Li5Nb6O18 (P1), (012) surface by r²SCAN (remark: may be polar) -> surface energy 0.81 J/m²
Ag8F32K5Sc (P422) by r²SCAN -> bulk modulus 27 GPa
GeO5Ti2 (P2_1/c) by r2SCAN+U+rVV10 -> density 4.41 g/cm³, energy above competing phases 38 meV/atom
Cr2BC (Cmcm) by r²SCAN -> net magnetic moment 0.00 μB per atom
ThFe2Ge2 (I4/mmm) by r²SCAN -> volume 17.6 Å³ per atom
GdO4Zr (P-1) by r²SCAN -> density 6.88 g/cm³, energy above competing phases 97 meV/atom, cohesive energy 6.87 eV/atom
Ag2Mo3Si5 (Pmmn) by r²SCAN -> formation energy -0.30 eV per atom
La2HfO4 (P3m1) by r²SCAN -> density 7.09 g/cm³, energy above competing phases 66 meV/atom, cohesive energy 7.07 eV/atom, states at Fermi level 0.10 per eV per atom
B3Ba2ClO9Sr3 (Pnma) by a fit to the RPA's screening (on r2SCAN's bands) -> inverse range of the screening 1.37 Å⁻¹
CuO5Y3 (P2_1/m) by r²SCAN -> calculated least direct gap 2.63 eV
CrO4V (P4_1) by r2SCAN+U -> formation energy -2.32 eV per atom
GaO8TaTi2 (P2/m) by r2SCANh -> calculated band gap 3.55 eV
PrH3 (Fm-3m) by r²SCAN -> formation energy -0.60 eV per atom
PtIr2O6 (Pnma) by r²SCAN (remark: the magnetic order is undecided) -> largest atomic moment 0.17 μB, magnetisation 0.00 T, size of the spin polarisation at Fermi level 0.00 %, lead of parallel spins over the best other order -2 meV per magnetic atom
In3MnTi4 (P4/mmm) by r²SCAN -> formation energy -0.23 eV per atom
MoNi3Ti4 (Cmmm) by r²SCAN (remark: the magnetic order is undecided) -> largest atomic moment 0.43 μB, magnetisation 0.00 T, size of the spin polarisation at Fermi level 0.00 %, lead of parallel spins over the best other order -0.4 meV per magnetic atom
Al2Se3 (P2/m) by r2SCAN+rVV10 -> volume 28.5 Å³ per atom [experiment: Al2Se3 (Cc): volume 24.63 Å³/atom (diffraction)]
CuO4P (P2_1/c), no spin by HSE -> calculated band gap 2.17 eV
HfMgO3 (R-3) by the learned potential PET-MAD, at its own relaxed structure and not DFT's -> volume in a learned potential, at its own relaxed structure 11.45 Å³ per atom, formation energy in a learned potential, at its own relaxed structures -3.421 eV per atom, energy above rivals in a learned potential, at its own relaxed structures 59 meV per atom
ScAlZrO5 (P-1), no spin by r2SCAN+U -> formation energy -3.70 eV per atom
Co8Ge (R-3), double counting: fixed, bands: r2scan, kelvin: 600 by r2SCAN+DMFT at 600 K with a fixed double counting -> magnetic ions' share of the states at the poorer edge of the gap by DMFT, taken as 0 if there is no gap or a wide band sets it 0.00 %
Cs8MoAs14O4 (C2), (11-2) surface by r2SCAN+rVV10 -> surface energy 0.24 J/m²
MnNV (P4/nmm) by r²SCAN -> volume 10.3 Å³ per atom
Y2Sc2ZrP3 (C2/m) by r2SCAN+rVV10 -> formation energy -1.15 eV per atom
NbSe4V (P-6m2) by r2SCAN+rVV10 -> density 5.93 g/cm³, energy above competing phases 25 meV/atom, cohesive energy 4.65 eV/atom, states at Fermi level 0.25 per eV per atom
BiMoS3 (P2_1/c) by r2SCAN+rVV10 -> calculated least direct gap 0.19 eV
Nb2Sr (Pmma) by r²SCAN -> density 5.07 g/cm³, energy above competing phases 50 meV/atom, cohesive energy 4.84 eV/atom, states at Fermi level 1.13 per eV per atom
Ge3N6W (P1) by r²SCAN -> formation energy -0.03 eV per atom
α-hexacelsian (Al2BaO8Si2) by r2SCAN+rVV10 -> net magnetic moment 0.00 μB per atom
B12C2Si (Cm) by diffusion Monte Carlo on cohesion (with LDA's fixed nodes, against r2SCAN) -> correction by diffusion Monte Carlo to the cohesive energy -0.14 eV per atom
Fe7Al (Im-3m), (110) surface by r²SCAN -> surface energy 2.38 J/m²
Cl6PtW (P-1) by r2SCAN+rVV10 -> density 4.56 g/cm³, energy above competing phases 136 meV/atom, cohesive energy 3.64 eV/atom